rev-vdW-DF2 run on B1 Cl1 H5 N1 (Cmc2₁) finished: mean atomic volume = 9.8 Å³ per atom [lab value: volume = 10.29 Å³/atom (150 K, diffraction)]